Simulation summary

Formula	Space group	Case	Functional	Remark	Cell volume per atom [Å^3/atom]	observed
trigonal Ca₂SbCl	P3m1	-	DFT (PBE)	-	34.8	-
rock-salt MgTe	-	-	MACE-MPA-0+D3(BJ) (machine-learned potential)	-	25.4	MgTe (P63mc): volume 33.00 Å³/atom (diffraction)
tetragonal TaWTe₈	P422	-0.5% [001] uniaxial strain	r2SCAN meta-GGA	-	29.9	-
Pd3Bi2O2	R-3m	-	DFT (PBEsol)	-	18.7	-
rhombohedral Ru₂CoNiSi₈	R3m	P = 12 GPa	MACE-MPA-0 (machine-learned potential)	-	13.3	-
rhombohedral Mn₂Ir₄HgGe	R3̄m	-	PET-OMat-S (machine-learned potential)	-	15.0	-
CsCl-type RuSi	Pm3̄m	-1% [110] uniaxial strain	DFT (PBE)	-	12.6	-
Nb	-	-	ADP (force field)	-	17.7	volume 18.56 Å³/atom (diffraction)
MnSe	F-43m	spins ferromagnetic	DFT-LDA	-	22.1	MnSe (F-43m): volume 24.64 Å³/atom (diffraction)
high quartz (SiO₂)	-	P = 5 GPa	DFT (PBE)	-	13.7	SiO2 (P6222) at ambient pressure: volume 13.23 Å³/atom (diffraction)
demicheleite-(Cl) (BiSCl)	Pnma	-3% uniaxial strain along [010]	DFT-LDA	-	23.5	unstrained BiSCl (Pnma): volume 25.33 Å³/atom (diffraction)
monoclinic ordered GeS₀.₅Te₀.₅	Cm	(100)-plane biaxial strain: -1%	MACE-MPA-0 (machine-learned potential)	-	24.7	-
tetragonal ordered Sn₀.₅Ge₀.₅N	I4̄2d	P = 9 GPa	PET-OMat-S (machine-learned potential)	-	13.6	-
GaScN2	P3m1	-	PET-OMat-S (machine-learned potential)	-	13.2	-
ZnY2SnS6	P-6m2	-	PET-OMat-S (machine-learned potential)	-	24.3	-
cubic BaTiO₃	Pm3̄m	-	r2SCAN meta-GGA	-	12.9	volume 12.86 Å³/atom (diffraction)
Ga4TeSeS2	Pm	-	PET-OMat-S (machine-learned potential)	-	27.1	-
tetragonal ordered BaZr₀.₅Ti₀.₅O₃	P4/mmm	-	DFT (PBE)	-	14.1	-
cubic ordered CdSe₀.₇₅S₀.₂₅	Pm3̄m	(001)-plane biaxial strain: +1%	DFT-LDA	-	21.6	-
rhombohedral ordered Ge₀.₅Si₂.₅N₄	R3̄m	P = 1.5 GPa	DFT (PBE)	-	8.7	-
tetragonal Nb₂RuCo	P4/mmm	-	MACE-MPA-0 (machine-learned potential)	doubtful: it relaxed to a cell whose proportions differ from the given one's by over 8%	15.4	-
monoclinic Ir₂PtNiSi₄	Pm	-	DFT (PBE)	-	14.3	-
monoclinic Ta₃WC₄	P2/m	-	DFT (PBE)	-	10.9	-
tetragonal CdCoO₃	P4/mmm	P = 8 GPa	DFT (PBEsol)	-	9.8	-
cubic NbMo	Pm3̄m	-	DFT-LDA	-	16.1	-
trigonal GeSi₃C₃Sn	P3m1	-0.8% [112̄0] uniaxial strain	GFN1-xTB (tight binding)	-	14.3	-
In3AlN4	C2/m	+1% uniaxial strain along [001]	GFN1-xTB (tight binding)	-	13.4	-
trigonal NiCo₉Al₂	P3̄m1	P = 2.5 GPa	SevenNet-l3i5 (machine-learned potential)	-	11.0	-
BaPbHf2O6	Pmm2	-	DFT (PBEsol)	-	14.2	-
InCu7O4	C2/m	-1% biaxial strain in the (001) plane	MACE-MPA-0 (machine-learned potential)	-	14.4	-
tetragonal ordered In₀.₅Ga₀.₅N	P4̄m2	+3% [001] uniaxial strain	DFT-LDA	-	13.2	-
tetragonal Cu₃In₂GaSe₆	P4̄m2	(001)-plane biaxial strain: -0.5%	SevenNet-0 (machine-learned potential)	-	24.4	-